First-principles data

tetragonal Pd5TlAs(001) slab (P4/mmm, No. 123) / r²SCAN (remark: on the Pd side of (001), nearest to Pd) / Ea(H2S* dissociation, r2SCAN): 0.19 eV / r2SCAN energy of H2S fragments coadsorbed on neighboring sites: -1.40 eV / TS energy for H2S bond scission calculated with the r2SCAN meta-GGA: -0.456 eV
monoclinic K2Sb4O11 (C2/m, No. 12) / HSE / calculated band gap Eg: 3.88 eV
monoclinic Ag3SnP7 (P21/m, No. 11) / r²SCAN / rigidity modulus: 38 GPa / E: 96 GPa
monoclinic Nb2O3 (C2/c, No. 15) / r²SCAN / D_calc: 6.87 g/cc / formation energy with respect to competing phases: 40 meV/atom / crystal binding energy relative to isolated atoms: 6.80 eV per atom / DOS at the Fermi level: 0.22 per eV per atom
margarosanite (Ca2PbSi3O9) / G0W0 from r2SCAN / calculated G₀W₀ gap: 7.04 eV
Ga4V2O9 (P-3c1) / r2SCAN+U / D_calc: 5.89 g/cc / formation energy with respect to competing phases: 41 meV/atom
sphalerite ZnTe / HSEsol / calculated band gap Eg: 2.23 eV; vs expt.: band gap 2.26 eV (cubic, 300 K)
ordered inverse spinel Zn2TiO4(001) slab / r²SCAN / surface energy per unit area: 1.07 J m-2
Ni2HfGa (Fm-3m) / r²SCAN / volume per atom: 13.6 Å³/atom; vs expt.: volume 13.81 Å³/atom (diffraction)
InSbTe2 (R3m), (01-18) surface / r2SCAN+rVV10 / surface energy per unit area: 0.32 J m-2
monoclinic Fe2Co13 (C2/m, No. 12) / r²SCAN / maximum local moment m_max: 2.97 μB / magnetisation μ0M: 2.14 T / absolute value of the spin polarization at EF: 70 % / energy of the lowest non-ferromagnetic order relative to the ferromagnetic state: 80 meV per magnetic atom
orthorhombic LaPt5Ge2 (Immm, No. 71) / r²SCAN / D_calc: 14.70 g/cc / formation energy with respect to competing phases: 31 meV/atom / crystal binding energy relative to isolated atoms: 5.77 eV per atom / DOS at the Fermi level: 0.45 per eV per atom
triclinic AgCu3Ga4Te8 (P1, No. 1) / derived from a search for surface states (r2SCAN+rVV10) (remark: may differ on a face or cut of like energy) / semilocal Eg(surface)/Eg(bulk): 100 %
Be2GeSiN4 (I-4) / G0W0 with spin-orbit coupling / calculated band gap Eg: 5.38 eV
CuAu-type NbIr / RPA on RPBE's orbitals, for r2SCAN+rVV10's lowest face / E_surf (RPA): 2.64 J m-2
orthorhombic Sc2TiN3(001) slab (Immm, No. 71), slab: large / RPBE / adsorption energy of atomic fluorine at the GGA-RPBE level: -1.52 eV